Computed values

With PBEsol, we obtain for SrBa [Pm-3m, cubic] a bulk elastic modulus of 11 GPa. Calculations on HfPtSi [F-43m] (-1.2% biaxial strain in the (001) plane) with GW (G0W0@PBE) yield a calculated lowest direct bandgap of 2.711 eV. With r2SCAN, we obtain for hexagonal TaB$_2$ an intrinsic resistivity at 300 K of 11.7 micro-ohm cm. In experiments on TaB2 (P6/mmm), the resistivity is 37.4 μΩ cm (hexagonal). With MACE-MPA-0 (machine-learned potential), we obtain for AgCuSn2 [P-3m1] an E$_{form}$ of 0.00 eV per atom. With PBEsol, we obtain for hexagonal NbB$_2$ (+2% uniaxial deformation along [11-20]) an intrinsic resistivity at 300 K of 8.6 micro-ohm cm. Experimentally, unstrained NbB2 (P6/mmm) has a resistivity of 12 μΩ cm (295 K, handbook value). Calculations on In$_4$P$_3$Bi [I-42m, tetragonal] with PBEsol yield a bulk elastic modulus of 56 GPa. Calculations on ZnMg$_3$O$_4$ [Pm-3m, cubic] with PBEsol+D3(BJ) (remark: doubtful) yield a directional harmonic mean hole mass ⟨1/m$_h$*⟩⁻¹ of 0.780 m₀. Calculations on rock-salt TaC [Fm-3m] (at 8 GPa) with CHGNet 0.3.0 (machine-learned potential) yield a volume of 10.9 Å³ per atom. When TaC (Fm-3m) at ambient pressure is measured, the volume is 11.04 Å³/atom (diffraction). With PBE, we obtain for Ir a volume of 14.5 Å³ per atom. Measurements on Ir (Fm-3m) find a volume of 14.15 Å³/atom (diffraction). With PBEsol, we obtain for HfCo2Si2 [I4/mmm] a theoretical density of 9.035 g/cm^3, an average nearest-neighbor distance of 2.342 Å, an a of 3.689 Å, a cell length c of 9.522 Å and a ⟨d$_{NN}$⟩ (Co site, 4-fold coordination) of 2.214 Å. With PBE, we obtain for V$_2$Mo [Fd-3m, cubic] (at the lattice parameters of TaV$_2$) an average DOS within approximately ±0.2 eV of the Fermi level of 0.653 states/eV per atom. With r2SCAN, we obtain for NbTiC$_2$ [P4/mmm, tetragonal] an E$_{form}$ of -0.90 eV per atom. Calculations on BaSi [Cmcm, orthorhombic] with PBE yield a volume of 31.5 Å³ per atom. Measurements on it find a volume of 30.97 Å³/atom (diffraction). Calculations on rock-salt BaS [Fm-3m, cubic] (biaxially strained by -1.6% in the (110) plane) with PBEsol yield a polycrystalline longitudinal sound velocity of 4.398 km/s, a transverse elastic wave velocity in the polycrystal of 2.461 km/s and a θ$_D$ from elastic constants of 258.9 K. Calculations on cubic Mg$_2$Ge (at 4.5 GPa) with PBEsol yield a polycrystalline longitudinal sound velocity of 6.366 km/s, a transverse elastic wave velocity in the polycrystal of 3.835 km/s and a θ$_D$ from elastic constants of 465.5 K. As measured, Mg2Ge (Fm-3m) at ambient pressure has a Debye temperature of 492 K (from elastic constants measured by sound velocities at 80-300 K). With LDA, we obtain for CuTi [P3m1, trigonal] (remark: doubtful: it relaxed to a cell whose proportions differ from the given one's by over 8%) a volume of 13.4 Å³ per atom. As measured, CuTi (P4/mmm) has a volume of 14.08 Å³/atom (diffraction). Calculations on Pt$_2$Si [I4/mmm, tetragonal] (at 7.5 GPa) with PBEsol (remark: without LO-TO splitting) yield a maximum zone-center phonon frequency (no LO-TO splitting) of 369 cm^-1. Calculations on InNaSe$_2$ [R-3m, rhombohedral] (biaxially strained by +1.2% in the (0001) plane) with PBEsol yield a Hill-averaged shear modulus G$_H$ of 24.03 GPa, a Hill Young's modulus E$_H$ of 59.84 GPa, an elastic tensor component C$_{11}$ of 81.79 GPa, an elastic tensor component C$_{12}$ of 27.63 GPa and an elastic tensor component C$_{13}$ of 20.96 GPa. Calculations on CaAl2Si2-type Cd$_2$BaAs$_2$ with LDA yield a volume of 25.8 Å³ per atom. With r2SCAN, we obtain for A15 SnNb$_3$ [Pm-3n, cubic] an average DOS within approximately ±0.2 eV of the Fermi level of 1.388 states/eV per atom. With PBEsol, we obtain for B1 AgCl a volume of 20.2 Å³ per atom. When AgCl (Fm-3m) is measured, the volume is 21.33 Å³/atom (diffraction). Calculations on beta-cristobalite SiO2 [I-42d] with mBJ yield a calculated lowest direct bandgap of 9.183 eV. Measurements on SiO2 (P42/mnm) find an optical gap of 8.75 eV (single crystal, 290 K, optical absorption threshold). Calculations on TlGaPAs [R3m] with PBEsol0 yield a calculated electronic band gap of 0.83 eV. Calculations on MgPt [P2$_1$3, cubic] with PBEsol yield an E$_{form}$ of -0.67 eV per atom. In the lab, MgPt (P213) shows a formation enthalpy of -157 kJ/mol (give or take 0.022, at 298 K, by solution calorimetry).